{"compound": "1T-chromium ditelluride", "system": "2D sheet, number of layers: 2", "method": "DFT (PBE)", "magnetic moment [μB/atom]": 0.83}
{"compound": "rock-salt LaSb", "space_group": "Fm-3m", "system": "(110) surface, 9.1 Å film", "method": "r2SCAN meta-GGA", "VBM depth below vacuum [eV]": 3.60}
{"compound": "GeSiO4", "space_group": "C2221", "method": "r2SCAN meta-GGA", "hole effective mass (harmonic mean over directions) [m_0]": 2.580}
{"compound": "SnPtSSe3", "space_group": "Pm", "method": "HSE06 hybrid DFT", "remark": "doubtful: the step to a band edge, which was taken from another method's bands, may not hold here", "calculated lowest direct bandgap [eV]": 0.626}
{"compound": "CdSnPSb", "space_group": "R3m", "system": "Si replacing P (Si_P), 1/7 substitution", "method": "DFT-LDA", "remark": "doubtful: it includes the strain energy of another functional's geometry", "substitutional energy [eV]": 1.29}
{"compound": "In3P2As", "space_group": "Imm2", "system": "(100) surface, film thickness 8.3 Å", "method": "DFT-LDA", "electron affinity (EA) [eV]": 4.19}
{"compound": "In6Ga6P9SbAs2", "space_group": "Pm", "method": "DFT-LDA", "calculated energy gap [eV]": 0.31}
{"compound": "Mg5CdO6", "space_group": "C2/m", "system": "neutral Mg monovacancy (V_Mg) (site 2 of 3), calculated in a cell of 36 atoms", "method": "LAK", "net spin magnetisation per cell [Bohr magnetons]": 2, "largest atomic spin magnetic moment [Bohr magnetons]": 0.205}
{"compound": "Li2TaNbO6", "space_group": "R-3", "system": "(11-20) surface, 5.2 Å film", "method": "DFT (PBE)", "remark": "doubtful: the cells may differ in a second way, such as a distortion that only some of them made, so their differences needn't come from the stated change", "calculated lowest direct bandgap [eV]": 3.626}
{"compound": "In3GaSe4", "system": "sheet", "method": "r2SCAN meta-GGA", "remark": "doubtful", "electron affinity (EA) [eV]": 4.05}
{"compound": "PtBi2 (platinum dibismuthide)", "space_group": "P31m", "system": "Pb replacing Bi (Pb_Bi) (site 1 of 3), 16.7% Pb doping", "method": "DFT (PBEsol)", "density of electronic states g(E) within roughly 0.4 eV on either side of the Fermi level [states/eV per atom]": 0.418}
{"compound": "Rh (rhodium)", "system": "(111)-oriented film, approximately 11 Å thick", "method": "DFT (PBEsol)", "a-axis length [Å]": 2.675, "mean NN distance [Å]": 2.646, "z_max − z_min of the atomic positions [Å]": 8.636}
{"compound": "CaBi2Pb", "space_group": "P4/mmm", "system": "Ag replacing Pb (Ag_Pb), 25% Ag doping", "method": "r2SCAN meta-GGA", "a-axis length [Å]": 5.108, "lattice constant c [Å]": 4.556, "⟨dNN⟩ (dopant site, 12-fold coordination) [Å]": 3.432, "per-atom volume change ΔV/V0 [%]": -3.199}
{"compound": "Hf2TiCN2", "space_group": "P3m1", "system": "(11-20) surface, film thickness 4.7 Å", "method": "DFT (PBEsol)", "surface energy σ [J/m^2]": 3.47}
{"compound": "rock-salt strontium telluride", "system": "(110) surface, film thickness 7.0 Å", "method": "HSE06@PBE", "calculated energy gap [eV]": 1.73, "lab value": "bulk SrTe (Fm-3m): smallest direct gap 3.6 eV (optical spectroscopy)"}
{"compound": "InGa2P3", "space_group": "Imm2", "system": "(010) surface, film thickness 17.7 Å", "method": "r2SCAN meta-GGA", "remark": "doubtful: it includes the strain energy of another functional's geometry", "surface energy σ [J/m^2]": 0.86}
{"compound": "PtNi2", "space_group": "P-3m1", "system": "neutral Ni-on-Pt antisite, 27-atom cell, Pt-rich", "method": "DFT (PBE)", "E_f [eV]": 0.02}
{"compound": "VC (vanadium carbide)", "space_group": "Immm", "method": "GFN1-xTB (tight binding)", "mean atomic volume [Å³ per atom]": 8.8, "lab value": "VC (Fm-3m): volume 9.14 Å³/atom (diffraction)"}
{"compound": "MnFeCo", "space_group": "I4mm", "system": "(100) surface, film thickness 7.0 Å", "method": "r2SCAN meta-GGA", "remark": "doubtful: it includes the strain energy of another functional's geometry", "surface energy σ [J/m^2]": 2.23}
{"compound": "ScInZr2N4", "space_group": "R3m", "method": "DFT (PBEsol)", "density of electronic states g(E) within roughly 0.4 eV on either side of the Fermi level [states/eV per atom]": 0.175}
{"compound": "GeSi3C3Sn", "space_group": "P3m1", "method": "RPBE", "density of electronic states g(E) within roughly 0.4 eV on either side of the Fermi level [states/eV per atom]": 0.113}
{"compound": "YScInN3", "space_group": "Pmmm", "system": "neutral In vacancy (site 2 of 2), 24-atom cell, from the pure elements", "method": "DFT (PBE)", "E_f [eV]": 4.98}
{"compound": "HfZrTiN3", "space_group": "P3m1", "system": "W replacing Zr (W_Zr), 1/4 substitution", "method": "DFT (PBEsol)", "a-axis length [Å]": 3.116, "lattice constant c [Å]": 7.616, "⟨dNN⟩ (dopant site, 6-fold coordination) [Å]": 2.226, "per-atom volume change ΔV/V0 [%]": -1.558}
{"compound": "Sc3InGa2N6", "space_group": "Cm", "system": "C replacing N (C_N) (next to 1 Ga and 5 Sc), 1/12 substitution", "method": "r2SCAN meta-GGA", "calculated maximum gap around the Fermi energy [eV]": 1.389, "calculated HOMO-LUMO gap [eV]": 0.000}